{"formula": "monoclinic NiPd2Bi4", "sg": "C2/m", "xc": "DFT (r2SCAN)", "atomic volume [Å3/atom]": 23.4}
{"formula": "cubic Tl2MnCl6", "sg": "Fm-3m", "xc": "r²SCAN+U+rVV10", "atomic volume [Å3/atom]": 24.8}
{"formula": "rhombohedral Mn2InPaO6", "sg": "R3", "xc": "r²SCAN+U", "atomic volume [Å3/atom]": 13.1}
{"formula": "tetragonal Sc2RuSnC", "sg": "P4/mmm", "xc": "DFT (r2SCAN)", "atomic volume [Å3/atom]": 16.6}
{"formula": "orthorhombic YCo2RhB2", "sg": "Cmmm", "xc": "DFT (r2SCAN)", "atomic volume [Å3/atom]": 11.5}
{"formula": "monoclinic Ba8Ni2Rh", "sg": "C2/m", "xc": "r²SCAN+rVV10", "atomic volume [Å3/atom]": 46.4}
{"formula": "Ba4Ga6O12S", "sg": "I-43m", "xc": "DFT (r2SCAN)", "atomic volume [Å3/atom]": 20.0}
{"formula": "Ca3(SeO4)(TeO3)2", "sg": "P21", "xc": "DFT (r2SCAN)", "atomic volume [Å3/atom]": 15.6}
{"formula": "rhombohedral Cs4ThNp3Se8", "sg": "R-3m", "xc": "r²SCAN+rVV10", "atomic volume [Å3/atom]": 33.7}
{"formula": "Na4NpO4", "sg": "C2/m", "xc": "DFT (r2SCAN)", "atomic volume [Å3/atom]": 15.3}
{"formula": "monoclinic IrAu5Zn6", "sg": "C2/m", "xc": "DFT (r2SCAN)", "atomic volume [Å3/atom]": 15.3}
{"formula": "monoclinic Sc8MgIr2", "sg": "C2/m", "xc": "DFT (r2SCAN)", "atomic volume [Å3/atom]": 22.1}
{"formula": "monoclinic K2NbI8", "sg": "C2/m", "xc": "r²SCAN+rVV10", "atomic volume [Å3/atom]": 46.8}
{"formula": "tetragonal Sc3Ni4B4C3", "sg": "I4/mmm", "xc": "DFT (r2SCAN)", "atomic volume [Å3/atom]": 10.3}
{"formula": "cubic Fr2RbYbCl6", "sg": "Fm-3m", "xc": "r²SCAN+rVV10", "atomic volume [Å3/atom]": 35.7}
{"formula": "orthorhombic UMnB4", "sg": "Pbam", "xc": "DFT (r2SCAN)", "atomic volume [Å3/atom]": 9.7}
{"formula": "K4Y3ScSe8", "sg": "R-3m", "xc": "r²SCAN+rVV10", "atomic volume [Å3/atom]": 27.9}
{"formula": "monoclinic Na2U3Po6", "sg": "C2/m", "xc": "r²SCAN+rVV10", "atomic volume [Å3/atom]": 36.7}
{"formula": "trigonal Rh3Ge2", "sg": "P-3m1", "xc": "DFT (r2SCAN)", "atomic volume [Å3/atom]": 15.0}
{"formula": "orthorhombic RbErBeSe3", "sg": "Cmcm", "xc": "r²SCAN+rVV10", "atomic volume [Å3/atom]": 26.5}
{"formula": "tetragonal AgGa2Sn2", "sg": "P4/mbm", "xc": "DFT (r2SCAN)", "atomic volume [Å3/atom]": 21.8}
{"formula": "tetragonal ThGeS4", "sg": "I4_1/amd", "xc": "r²SCAN+rVV10", "atomic volume [Å3/atom]": 25.6}
{"formula": "triclinic PbCeCu2Cl8", "sg": "P-1", "xc": "r²SCAN+rVV10", "atomic volume [Å3/atom]": 26.4}
{"formula": "tetragonal Rh5Zn4Ge", "sg": "P4/mmm", "xc": "DFT (r2SCAN)", "atomic volume [Å3/atom]": 13.4}
{"formula": "rhombohedral Rh3Ga4", "sg": "R-3m", "xc": "DFT (r2SCAN)", "atomic volume [Å3/atom]": 14.8}
{"formula": "triclinic B17H17S2", "sg": "P-1", "xc": "r²SCAN+rVV10", "atomic volume [Å3/atom]": 9.5, "experimental value": "volume 9.84 Å³/atom (150 K, diffraction)"}
{"formula": "orthorhombic NaVP2S6", "sg": "Fdd2", "xc": "DFT (r2SCAN)", "atomic volume [Å3/atom]": 23.9}
{"formula": "cubic HfTiIrPd", "sg": "F-43m", "xc": "DFT (r2SCAN)", "atomic volume [Å3/atom]": 16.5}
{"formula": "monoclinic Ba3Ca2Ag2", "sg": "C2/m", "xc": "DFT (r2SCAN)", "atomic volume [Å3/atom]": 41.6}
{"formula": "monoclinic RbK2GeF8", "sg": "P2/m", "xc": "DFT (r2SCAN)", "atomic volume [Å3/atom]": 15.9}
{"formula": "monoclinic Rb3Ho2BiS6", "sg": "C2/m", "xc": "r²SCAN+rVV10", "atomic volume [Å3/atom]": 27.1}
{"formula": "PrNi3In6", "sg": "Pmmn", "xc": "DFT (r2SCAN)", "atomic volume [Å3/atom]": 19.9}